Calculated properties

Formula, System, measured, Method, Volume [Å³/atom]
wurtzite ZnO, at 4 GPa, "ZnO (P63mc) at ambient pressure: volume = 11.90 Å³/atom (293 K, diffraction)", Tersoff (force field), 11.5